DFT results

formula & symmetry & system & theory & remark & result & experiment \\
\hline
ordered InSe$_{0.5}$S$_{0.5}$ & - & nanosheet, both in-plane lattice constants changed by +1.2% & PET-OMat-S (machine-learned potential) & without LO-TO splitting & highest-frequency Γ mode without LO–TO splitting 250 cm^-1 & - \\
MoRuSi & F$\bar{4}$3m & - & DFT (PBEsol) & - & density ρ 7.847 g/cm^3; mean NN distance 2.492 Å; lattice constant a 5.754 Å; average distance from the Mo site to its 4 nearest neighbors 2.492 Å & - \\
HfTaN$_2$ & P$\bar{3}$m1 & - & DFT (PBEsol) & - & average volume per atom 11.2 Å³/atom & - \\
Cu$_2$TlSe$_2$O$_{10}$ & C2/m & under biaxial strain of -3% in the (001) plane & DFT-LDA & - & strain energy E$_s$ 3.795 meV/atom; mean biaxial stress (tension positive) -1.613 GPa & - \\
LaMn$_3$Si$_2$ & P6/mmm & FM & DFT (PBEsol) & - & average DOS within approximately ±0.4 eV of the Fermi level 0.907 states/eV per atom; spin polarization around the Fermi energy -30.79 %; maximum local spin moment 1.880 Bohr magnetons & - \\
Mg$_3$H$_4$O$_5$ & P$\bar{3}$m1 & - & PBE+D3(BJ) & - & hole effective mass (harmonic mean over directions) 1.226 mₑ & - \\
cubic gallium(III) nitride & - & - & Stillinger-Weber (force field) & - & speed of sound (shear waves, polycrystal) 4.177 km/s; Debye temperature from elastic constants 614.2 K & GaN (P63mc): transverse speed of sound 4.44 km/s (from the single-crystal elastic constants), Debye temperature 653 K (single crystal, from elastic constants, average of measured single-crystal elastic constants) \\
strontium lanthanum gallate & I4mm & +1% strain applied along the [110] axis & PET-OMAD-S+D3(BJ) (machine-learned potential) & - & average volume per atom 13.1 Å³/atom & - \\